DFT results

Crystal & Space group & System & Functional & Remark & Result & lab value \\
\hline
Al$_2$C$_2$Nb$_3$Ti & P3m1, trigonal & - & GGA-PBE & - & lattice constant a 3.096 Å; lattice constant c 13.93 Å & - \\
NiPt & R$\bar{3}$m, rhombohedral & - & GGA-PBEsol & - & density of states within about 0.2 eV of the Fermi level 1.449 states/eV per atom; mean Fermi velocity 3.399 10⁵ m/s; spin polarisation near the Fermi level -64.64 %; largest spin moment on one atom 0.783 μB & Ni0.5Pt0.5 (alloy, Fm-3m): ordered moment 0.28 μB (for Ni, magnetic diffuse neutron scattering) \\
ordered Mo$_{0.5}$W$_{0.5}$CrSi$_4$ & P$\bar{1}$, triclinic & - & MACE-MPA-0 (machine-learned potential) & - & volume 12.9 Å³/atom & - \\
ordered In$_{0.5}$Ga$_{0.5}$Te & - & neutral In-on-Te antisite defect (next to 3 Ga) in a sheet, relative to the pure elements, supercell of 36 atoms & r2SCAN+SOC & doubtful: it includes the strain energy of another functional's geometry & defect formation energy 2.21 eV & - \\
AlC$_2$Nb$_4$Ru & P$\bar{3}$m1, trigonal & - & DFT-LDA & - & density of states within about 0.4 eV of the Fermi level 0.485 states/eV per atom & - \\
strontium subnitride (Sr$_2$N) & R$\bar{3}$m, rhombohedral & - & PET-OMat-S (machine-learned potential) & - & energy of formation -0.58 eV/atom & - \\
GaN$_5$Sr$_6$ & P6$_3$/mcm, hexagonal & C incorporated on the N sublattice (3-fold site), 1 out of 10 & AM05 & - & net spin moment of the cell 1 μB; largest spin moment on one atom 0.521 μB & - \\
ordered Hf$_{0.25}$Zr$_{0.5}$Ti$_{0.25}$O$_2$ & P2, monoclinic & As incorporated on the O sublattice (site 4 of 4), 4.17% As doping & mBJ & - & calculated gap between filled and empty levels 2.119 eV & - \\
zincblende beryllium selenide & F$\bar{4}$3m, cubic & neutral Se self-interstitial, Se-rich environment, 54 atoms per supercell & optB86b-vdW & doubtful: it includes the strain energy of another functional's geometry & defect formation energy 4.80 eV & - \\
sodium telluride (Na$_2$Te) & Fm$\bar{3}$m, cubic & - & GGA-PBEsol & - & lattice constant a 7.244 Å & a = 7.314 Å (antifluorite) \\
AlInO3 & R3c & - & PW91 & - & volume 10.6 Å³/atom & - \\
ordered Ti$_4$CSe$_{0.5}$S$_{0.5}$ & C222, orthorhombic & - & DFT-LDA & - & volume 15.2 Å³/atom & - \\
bismuth telluride (Bi$_2$Te$_3$) & R$\bar{3}$m, rhombohedral & 2D sheet, 1L & HSE06+D3(BJ) & - & electron affinity 4.23 eV & Bi2Te3 (R-3m): electron affinity 5.2 eV \\
ordered Sc$_{0.5}$In$_{0.25}$Ga$_{0.25}$N(110) slab & P4/mmm, tetragonal & 6.7 Å thick film & MACE-MPA-0 (machine-learned potential) & - & surface energy 0.95 J/m2 & - \\
BaCd$_2$P$_2$(10$\bar{1}$1) slab & P$\bar{3}$m1, trigonal & 10.3 Å thick film & r²SCAN & - & electron affinity 2.35 eV & - \\
Ge$_2$PdPt(010) slab & Pmn2$_1$, orthorhombic & 17.2 Å thick film & DFT-LDA & doubtful: it includes the strain energy of another functional's geometry & surface energy 1.74 J/m2 & - \\
ordered Sc$_{0.8}$Al$_{0.2}$N & I4/mmm, tetragonal & - & GGA-PBE & - & lattice constant a 3.159 Å; lattice constant c 22.11 Å; density 4.169 g/cm³; mean distance to the nearest neighbour 2.150 Å; shortest distance between two atoms 2.075 Å & - \\
MgSe$_3$Sn$_4$Te$_2$ & Cm, monoclinic & - & HSE06@PBE & - & calculated band gap 0.49 eV & - \\
WSTe & R3m & sheet, 1 layer & PBE+D3(BJ) & doubtful & electron affinity 3.01 eV & - \\
GeSiO4 & C2 & - & GGA-PBEsol & - & volume 15.7 Å³/atom & - \\
GeBi4Te7 & P-3m1 & - & DFT-LDA & - & calculated widest gap near the Fermi level 0.318 eV; calculated gap between filled and empty levels 0.318 eV & band gap 0.21 eV (electrical resistivity) \\
ordered SnS$_{1.25}$Se$_{0.75}$ & P3m1, trigonal & - & MACE-MPA-0+D3(BJ) (machine-learned potential) & without LO-TO splitting & top optical phonon 307 cm-1 & - \\
Al$_4$MoRu & Cmmm, orthorhombic & - & vdW-DF-cx & - & density of states within about 0.2 eV of the Fermi level 0.909 states/eV per atom & - \\
Ir5CoAl6 & Cmmm & (010) surface, 19.1 Å film & r²SCAN & - & net moment 0.06 μB/atom & - \\